## Pb2TiSnO6 [P4/mmm]
PBE0 results
theoretical band-gap energy: 3.80 eV

## HfSi5Ge6 [Cm]
vdW-DF-cx results
cell volume per atom: 21.1 Å³/atom

## BaSnO2 [Pma2]
HSE06@PBE results
theoretical lowest direct bandgap: 2.613 eV

## CdZnSnO4 [Pmma], +3% strain along the [001] axis, no transverse cell relaxation
DFT (PBEsol) results
mean nearest-neighbour (NN) spacing: 2.054 angstrom
minimum first-shell distance around Sn: 2.004 angstrom
maximum first-shell Sn–neighbour separation r_max: 2.155 angstrom

## NiCu2 [I4/mmm], -0.8% equibiaxial strain in (001)
PET-MAD-S 1.6 (machine-learned potential) results
min. optical phonon freq. at Γ (imag. as negative): 154.4 cm-1

## TaNb2ZrN4 [R3m]
revPBE results
E_form: -1.22 eV atom⁻¹

## YF3 [Pm-3m], initial space group: Pm-3m
PET-OMat-S (machine-learned potential) results
cell volume per atom: 20.9 Å³/atom
lab value: YF3 (Pnma): volume = 11.95 Å³/atom (diffraction)

## Sn2ZrTiO6 [Pmm2], uniaxially strained by -3% along [010]
r2SCAN meta-GGA results
maximum first-shell O–neighbour separation r_max: 2.088 angstrom
strain averaged over the two transverse directions: 1.545 %

## Pb2TiCrO6 [P4/mmm]
PET-OMat-S (machine-learned potential) results
elastic stiffness coefficient c44: 93.63 GPa

## TaMoSe4 [Pmmn], +3% equibiaxial strain in (010)
PBE+D3(BJ) results
maximum first-shell Mo–neighbour separation r_max: 2.565 angstrom
strain perpendicular to the (010) plane: -1.171 %

## Fe2P [P4/nmm]
PET-OMat-S (machine-learned potential) results
cell volume per atom: 11.2 Å³/atom
lab value: Fe2P (P-62m): volume = 11.46 Å³/atom (295 K, diffraction)

## Pb2ZrTiO6 [R3m]
mBJ results
theoretical band-gap energy: 3.20 eV